According to r²SCAN+rVV10, triclinic TlTaBr$_5$Cl$_3$ (P1) has an atomic volume of 29.1 Å³ per atom.

According to a calculation of effective masses (r²SCAN on HSE06's structure, without spin-orbit coupling), trigonal BaZnO$_2$ (barium zinc oxide) (P3$_1$21) has an average hole effective mass (r2SCAN) of 4.61 m_e, an electron density-of-states effective mass of 0.39 m_e, a lightest principal electron mass of 0.37 m_e, a maximum directional electron effective mass of 0.42 m_e, an energy separation to the next conduction band at the CBM of 1.69 eV and a m*$_{DOS}$,h of 5.61 m_e.

At the LDA level, tetragonal NbBe$_2$B$_2$ (niobium beryllium boride) (I4/mmm) (compare: mixture) shows a volume in the local-density approximation of 8.34 Å³ per atom and a LDA formation energy of -0.465 eV per atom.

According to r²SCAN, LiF (P63/mmc) has a calculated smallest direct gap of 9.13 eV. In experiments on LiF (NaCl structure, Fm-3m), the band gap is 13.6 eV.

According to r²SCAN, layered LiTiO2 (R-3m) (remark: the magnetic order is undecided) has a magnetic moment of 0.00 μB/atom.

According to r²SCAN+rVV10, orthorhombic Ca$_2$PbSnSe$_4$ (calcium lead tin selenide) (Cmmm) (remark: without LO-TO splitting) has an ω$_{max}$(Γ) of 215 cm-1.

According to r²SCAN, monoclinic Na$_3$CdTcO$_6$ (sodium cadmium technetium oxide) (C2) has a formation energy of -1.55 eV per atom.

According to r²SCAN, rhombohedral LiICl$_2$ (R$\bar{3}$m) has a high-frequency dielectric constant of 3.73.

According to anisotropic Eliashberg theory in PBEsol, cubic La-Al compound La$_3$Al (Pm$\bar{3}$m) has an anisotropic Eliashberg T$_c$ of 10.5 K. In the lab, La3Al (Pm-3m) shows a superconducting temperature of 6.06 K (roughly, by heat capacity, on a single crystal).

According to HSE06, spinel Sn3N4 (Fd-3m) has an atomic volume of 13.0 Å³ per atom.

At the HSE06 level, trigonal HgZn$_2$F$_6$ (mercury zinc fluoride) (P$\bar{3}$1m) shows a calculated smallest direct gap of 4.32 eV.

At the r²SCAN level, cubic RbCdF$_3$ shows a high-frequency dielectric constant of 2.30, a frequency of the lowest Γ-point optical mode of 68 cm-1 and a max. Gamma-point phonon frequency (incl. LO/TO splitting) of 474 cm-1.